HfN in P6₃/mmc by r2SCAN meta-GGA -> electrical resistivity due to phonon scattering at 300 K along the least resistive direction 20.05 μΩ·cm, electrical resistivity anisotropy ratio (max/min) 2.20, electrical resistivity due to phonon scattering at 77 K, calculated with Ziman's formula and the r2SCAN functional 3.48 μΩ·cm, temperature coefficient of resistivity (TCR) due to electron-phonon scattering at 300 K, calculated with r2SCAN 0.437 % per K, electron transport lifetime τ_tr at 300 K (Drude model, r2SCAN) 24.2 fs, plasma energy ħω_p (r2SCAN) 2.53 eV [expt.: HfN (Fm-3m): plasma energy 8.09 eV (film, 295 K, Drude-Lorentz fit to published optical spectra)]
VMn2Co3Ge2Si in Amm2 by DFT (PBEsol) -> electrical resistivity due to phonon scattering at 300 K along the least resistive direction 81.15 μΩ·cm, average transport spin polarization P (phonon scattering only) 13 %, magnitude of the mean phonon-limited current spin polarization 13 %, highest spin polarisation of the phonon-limited conductivity along any direction 63 %
FeNi in I4₁/amd by DFT (PBEsol) -> electrical resistivity due to phonon scattering at 300 K along the least resistive direction 2.83 μΩ·cm, average transport spin polarization P (phonon scattering only) 93 %, magnitude of the mean phonon-limited current spin polarization 93 %, highest spin polarisation of the phonon-limited conductivity along any direction 94 %
ScMg₉N₂ in R3m by DFT (PBEsol) -> electrical resistivity due to phonon scattering at 300 K along the least resistive direction 6.94 μΩ·cm, electrical resistivity anisotropy ratio (max/min) 13.39, phonon-limited electrical resistivity at 77 K from the Ziman formula 1.27 μΩ·cm, phonon-limited (1/ρ)(dρ/dT) at T = 300 K 0.383 % per K, Drude scattering time τ at 300 K 20.7 fs, Drude plasma frequency ω_p from PBEsol 4.85 eV
Hf2TlC in P63/mmc by DFT (PBEsol) -> electrical resistivity due to phonon scattering at 300 K along the least resistive direction 8.16 μΩ·cm, electrical resistivity anisotropy ratio (max/min) 5.86, phonon-limited electrical resistivity at 77 K from the Ziman formula 1.82 μΩ·cm, phonon-limited (1/ρ)(dρ/dT) at T = 300 K 0.383 % per K, Drude scattering time τ at 300 K 26.1 fs, Drude plasma frequency ω_p from PBEsol 4.08 eV
Pd₆Zn₇ in Immm by DFT (PBEsol) -> electrical resistivity due to phonon scattering at 300 K along the least resistive direction 3.89 μΩ·cm, electrical resistivity anisotropy ratio (max/min) 2.02, phonon-limited electrical resistivity at 77 K from the Ziman formula 1.04 μΩ·cm, phonon-limited (1/ρ)(dρ/dT) at T = 300 K 0.352 % per K, Drude scattering time τ at 300 K 20.4 fs, Drude plasma frequency ω_p from PBEsol 6.52 eV
Y₃SiSe₂ in Immm by DFT (PBEsol) -> electrical resistivity due to phonon scattering at 300 K along the least resistive direction 16.92 μΩ·cm, electrical resistivity anisotropy ratio (max/min) 1.26, phonon-limited electrical resistivity at 77 K from the Ziman formula 2.76 μΩ·cm, phonon-limited (1/ρ)(dρ/dT) at T = 300 K 0.371 % per K, Drude scattering time τ at 300 K 15.5 fs, Drude plasma frequency ω_p from PBEsol 4.03 eV
LaNiC₂ in Amm2 by r2SCAN meta-GGA -> electrical resistivity due to phonon scattering at 300 K along the least resistive direction 59.86 μΩ·cm, electrical resistivity anisotropy ratio (max/min) 1.80, electrical resistivity due to phonon scattering at 77 K, calculated with Ziman's formula and the r2SCAN functional 8.30 μΩ·cm, temperature coefficient of resistivity (TCR) due to electron-phonon scattering at 300 K, calculated with r2SCAN 0.424 % per K, electron transport lifetime τ_tr at 300 K (Drude model, r2SCAN) 6.2 fs, plasma energy ħω_p (r2SCAN) 3.16 eV
KZr₅N₆ in P-3m1 by r2SCAN meta-GGA -> electrical resistivity due to phonon scattering at 300 K along the least resistive direction 45.55 μΩ·cm, electrical resistivity anisotropy ratio (max/min) 77.16, electrical resistivity due to phonon scattering at 77 K, calculated with Ziman's formula and the r2SCAN functional 7.49 μΩ·cm, temperature coefficient of resistivity (TCR) due to electron-phonon scattering at 300 K, calculated with r2SCAN 0.411 % per K, electron transport lifetime τ_tr at 300 K (Drude model, r2SCAN) 3.8 fs, plasma energy ħω_p (r2SCAN) 4.35 eV
Mo₂RuAl₄B₂ in Pmmn, spin-orbit: if heavy by r2SCAN meta-GGA -> electrical resistivity due to phonon scattering at 300 K along the least resistive direction 18.19 μΩ·cm, electrical resistivity anisotropy ratio (max/min) 46.92, phonon contribution to the resistivity at 77 K from Ziman's formula with the r2SCAN functional and any spin-orbit coupling (SOC) correction 3.06 μΩ·cm, temperature coefficient of the phonon-limited resistivity at 300 K (r2SCAN, with any spin-orbit correction) 0.432 % per K, Drude relaxation time at 300 K (r2SCAN, with any spin-orbit correction) 28.2 fs, ħω_p (r2SCAN, incl. any SOC correction) 2.24 eV
Na₄Ca₂LaN₂ in P-3m1, spin-orbit: if heavy by r2SCAN meta-GGA -> electrical resistivity due to phonon scattering at 300 K along the least resistive direction 4.80 μΩ·cm, electrical resistivity anisotropy ratio (max/min) 170.41, phonon contribution to the resistivity at 77 K from Ziman's formula with the r2SCAN functional and any spin-orbit coupling (SOC) correction 1.19 μΩ·cm, temperature coefficient of the phonon-limited resistivity at 300 K (r2SCAN, with any spin-orbit correction) 0.364 % per K, Drude relaxation time at 300 K (r2SCAN, with any spin-orbit correction) 41.9 fs, ħω_p (r2SCAN, incl. any SOC correction) 4.03 eV
Sc5B4N3 in P-3m1, spin-orbit: if heavy by r2SCAN meta-GGA -> electrical resistivity due to phonon scattering at 300 K along the least resistive direction 16.03 μΩ·cm, electrical resistivity anisotropy ratio (max/min) 3.26, phonon contribution to the resistivity at 77 K from Ziman's formula with the r2SCAN functional and any spin-orbit coupling (SOC) correction 0.60 μΩ·cm, temperature coefficient of the phonon-limited resistivity at 300 K (r2SCAN, with any spin-orbit correction) 0.539 % per K, Drude relaxation time at 300 K (r2SCAN, with any spin-orbit correction) 21.6 fs, ħω_p (r2SCAN, incl. any SOC correction) 3.29 eV